Simulation summary

Crystal, Symmetry, Case, Theory, Remark, Result, experiment
tetragonal dichromium boride, -, -, LAK, doubtful: it includes the strain energy of another functional's geometry, formation enthalpy 0.04 eV atom⁻¹, -
NiCo3, Pm-3m, on the lattice of MoCo3, LDA, -, lowest Γ-point phonon frequency excluding acoustic modes (imaginary reported as negative) 153.3 cm⁻¹, -
GePb3SiC4Sn, P1, -, r2SCAN, -, mean atomic volume 18.1 Å3/atom, -
HfTaN2, I41/amd, -, SOGGA, -, computed band gap Eg 0.00 eV, -
indium monoselenide, C2/m, -3% uniaxial strain along [001], r2SCAN+D3(BJ), doubtful: it relaxed to a cell whose proportions differ from the given one's by over 8%, lowest Γ-point phonon frequency excluding acoustic modes (imaginary reported as negative) 59.54 cm⁻¹, -
CaNi3ZnAl, P2/m, -0.5% uniaxial strain along [100], HSE06, -, density of electronic states g(E) within roughly 0.2 eV on either side of the Fermi level 0.382 states/eV per atom, -
lead(II) oxide, P42/mnm, -, r2SCAN+SOC, -, mean atomic volume 19.3 Å3/atom, "PbO (P4/nmm): volume 19.64 Å³/atom (2 K, diffraction)"
HgZn3Te4, P3m1, -, PBEsol, -, elastic Debye temperature θD 191.6 K, -
CsKLi2Te2, P-3m1, -, PET-OMAD-S (machine-learned potential), -, compression modulus 17 GPa, -
LuInTa2O8, Cm, -, r2SCAN, -, mean atomic volume 14.5 Å3/atom, -
AlIn3NP2As, Pm, -, r2SCAN, -, formation enthalpy -0.27 eV atom⁻¹, -
Cd4STe3, I-42m, -, HSE06, -, computed band gap Eg 1.50 eV, -
4H-germanium, -, -1.6% uniaxial strain along [11-20], Tersoff (force field), -, mean atomic volume 22.4 Å3/atom, "unstrained Ge (Fd-3m): volume 22.63 Å³/atom (298 K, diffraction)"
Zn5AuCu2, I4/mmm, on the lattice of Pd5AuCu2, r2SCAN, -, mean NN distance 2.726 Å; mean bond length between the Zn site and its 12 nearest neighbours 2.735 Å, -
Ta5W, Cmmm, -, PBEsol, -, lowest Γ-point phonon frequency excluding acoustic modes (imaginary reported as negative) 92.62 cm⁻¹, -
CsCl-type ruthenium aluminide, -, +1% biaxial strain in the (110) plane, PBEsol, -, ρ(300 K) 6.9 uOhm cm, "unstrained RuAl (Pm-3m): resistivity 14.3 μΩ cm (polycrystal, 300 K, van der Pauw)"